{"compound": "Al4Ce2Ge2Ni", "space_group": "I4/mmm", "method": "r²SCAN", "B0 [GPa]": 84}
{"compound": "Mg18Zn8MnO27", "space_group": "R-3m", "method": "r²SCAN", "B0 [GPa]": 174}
{"compound": "c-Hf3N4", "method": "r²SCAN", "B0 [GPa]": 216, "lab value": "bulk modulus 227 GPa (cubic (c-Hf3N4))"}
{"compound": "K2NiO2", "space_group": "I4/mmm", "method": "r2SCAN+U", "B0 [GPa]": 34}
{"compound": "ClO4Tm3", "space_group": "Cmcm", "method": "r2SCAN+rVV10", "B0 [GPa]": 127}
{"compound": "CoGdSi", "space_group": "P4/nmm", "method": "r²SCAN", "B0 [GPa]": 93}
{"compound": "ordered WTe0.5S1.5", "space_group": "Imm2", "method": "r2SCAN+rVV10", "B0 [GPa]": 48}
{"compound": "Ge3LiSbTe5", "space_group": "R3m", "method": "r2SCAN+rVV10", "B0 [GPa]": 38}
{"compound": "FeIrMg", "space_group": "Imma", "method": "r²SCAN", "B0 [GPa]": 149}
{"compound": "K2Te2O5", "space_group": "P21/c", "method": "r²SCAN", "B0 [GPa]": 32}
{"compound": "HfN4Zr2", "space_group": "I-42d", "method": "r²SCAN", "B0 [GPa]": 202}
{"compound": "BHf3N4Sc2", "space_group": "C2/m", "method": "r²SCAN", "B0 [GPa]": 227}
{"compound": "AlPt2", "space_group": "Pnma", "method": "r²SCAN", "B0 [GPa]": 225}
{"compound": "B2Ir6Sn5", "space_group": "P-62m", "method": "r²SCAN", "B0 [GPa]": 193}
{"compound": "InSb", "space_group": "P4/nmm", "method": "r2SCAN+rVV10", "B0 [GPa]": 35, "lab value": "InSb (zincblende, F-43m): bulk modulus 47 GPa"}
{"compound": "NbSe4Tl3", "space_group": "I-43m", "method": "r2SCAN+rVV10", "B0 [GPa]": 26}
{"compound": "ThPdAl", "space_group": "P-62m", "method": "DFT-LDA", "B0 [GPa]": 123}
{"compound": "IrOsSc2", "space_group": "Fm-3m", "method": "GGA-PBEsol", "B0 [GPa]": 183}
{"compound": "Mn3GeC", "space_group": "Pm-3m", "method": "r²SCAN", "B0 [GPa]": 100}
{"compound": "Al2Si2O5(OH)4", "space_group": "Cc", "method": "r2SCAN+D4", "B0 [GPa]": 57, "lab value": "Al2Si2O5(OH)4 (P1): bulk modulus 66.39 GPa (powder, synchrotron X-ray diffraction in a diamond anvil cell to 3 GPa)"}
{"compound": "Cd2Se3Zn", "space_group": "Cc", "method": "r2SCAN+rVV10", "B0 [GPa]": 58}
{"compound": "ordered Ta0.375Nb0.625", "space_group": "P4/mmm", "method": "GGA-PBEsol", "B0 [GPa]": 192}
{"compound": "BaCaO9P2V", "space_group": "P21/c", "method": "r2SCAN+U", "B0 [GPa]": 86}
{"compound": "In2SnBi2", "space_group": "C2/m", "method": "r2SCAN+rVV10", "B0 [GPa]": 46}